DFT results

AlAgO2 [Pna2_1] (+2.4% isotropic strain within the (010) plane) was studied in PBEsol, where its lattice constant a equals 5.479 Å, its lattice constant b equals 6.710 Å, its lattice constant c equals 5.578 Å, its density equals 5.404 g/cm³, its mean distance to the nearest neighbour equals 1.906 Å and its shortest distance from Ag to its first shell of neighbours equals 2.303 Å. As measured, AlAgO2 (Pna21) has a = 5.431, b = 6.98, c = 5.375 Å (diffraction, on the paper's own axes).